First-principles data

YLa3O in Pm-3m, #221, under 1 GPa pressure; r2SCAN; volume 27.5 Å³ per atom
NaBC in P6_3/mmc, #194; PBEsol; volume 9.4 Å³ per atom
VMoTe4 in P-6m2, #187, uniaxial [1-100] strain of -4.5%; rVV10; volume 26.1 Å³ per atom
Ca4Na4AsP3 in P-43m, #215; r2SCAN; volume 26.2 Å³ per atom
CuAgCaSi2 in I-4m2, #119, under 6 GPa pressure; r2SCAN-L; volume 16.7 Å³ per atom
CuCaTeF in P4/nmm, #129, +1.5% isotropic strain within the (001) plane; r2SCANh; volume 19.1 Å³ per atom
AlAuPt2 in P4/mmm, #123; r2SCAN; volume 15.3 Å³ per atom
B7N4P3 in I-4m2, #119, under 4.5 GPa pressure; r2SCAN; volume 8.0 Å³ per atom
BaPbBO3Br in P3, +1.2% biaxial strain in the (0001) plane; r2SCAN-L; volume 23.1 Å³ per atom
Lu2PbO4 in Cmcm, #63; MACE-MPA-0 (machine-learned potential); volume 14.7 Å³ per atom
MoVNb in P3m1, #156; r2SCAN+SOC; volume 15.6 Å³ per atom
Cu4BaP2 in Cmmm, #65; HSE06; volume 17.8 Å³ per atom
AgAsO3 in C2/m, #12; AM05; volume 12.5 Å³ per atom; vs measured: AgAsO3 (Pca21): volume 13.57 Å³/atom (diffraction)
GaAgSc in Imm2, #44; MS-B86bl; volume 18.6 Å³ per atom
ZnAuAgSiSe4 in I-4, #82; PBEsol; volume 23.5 Å³ per atom
Nb7Ta2 in C2/m, #12, -2% isotropic strain within the (100) plane; r2SCAN; volume 17.8 Å³ per atom